DFT results

Formula	Symmetry	System	Functional	Remark	net spin moment [μB/atom]	observed
Fe<sub>4</sub>Pt	I4/m, tetragonal	spins 120° spiral	PBEsol	-	0.00	-
Sc<sub>3</sub>FeO<sub>6</sub>	Cmc2<sub>1</sub>, orthorhombic	spins alternating (001) planes	MS0	-	0.00	-
PuGa	I4/mmm, tetragonal	-	LDA	doubtful: it relaxed to a cell whose proportions differ from the given one's by over 8%	2.49	-
Mg4MnSe4Te	I-4	-	LDA	-	0.50	-
Ti<sub>3</sub>GeO	Pm-3m, cubic	on the lattice of Ti3PbO	r2SCAN+rVV10	-	0.77	-
MnFe<sub>6</sub>Al<sub>5</sub>	Cmmm, orthorhombic	-	r²SCAN	-	0.99	-
LaCoAs<sub>2</sub>	P4/nmm, tetragonal	-	HSE06	-	0.16	-
NbCoSe2	P-4m2	-	HSE06	-	0.21	-
Fe<sub>5</sub>Ge	P4/mmm, tetragonal	-	LDA (VWN)	-	1.87	-
La<sub>3</sub>Fe<sub>2</sub>Ge<sub>4</sub>	C2/m, monoclinic	+3.6% shear strain between [100] and [010]	BEEF-vdW	-	0.13	-
Ca<sub>4</sub>FeNi<sub>2</sub>C<sub>5</sub>	C2/m, monoclinic	-3% biaxial strain in the (001) plane	HSE06	not the ground state; doubtful: the run may have ended in a false, metastable or unconverged electronic or spin state	0.23	-
Sm2Cu2In	Cmmm	on the lattice of Sm2Ni2In	SOGGA11	-	2.31	-
Ba3NiNb2O9	P-3m1	-	r²SCAN	-	0.13	saturation moment per atom = 0.1467 μB (polycrystal, in a saturating field, 1.4 K, high-field DC magnetization)
MnGe<sub>2</sub>O<sub>5</sub>	P-1, triclinic	on the lattice of HgGe2O5	vdW-DF2	-	0.62	-
RbFeF6	R-3m	on the lattice of RbRuF6	MS-B86bl	-	0.38	-
FeCoPtNi	P2/m, monoclinic	-	PBEsol	-	1.36	Fe0.25Co0.25Ni0.25Pt0.25 (alloy, Fm-3m): saturation moment per atom = 1.464 μB (magnetization isotherm at 50 K)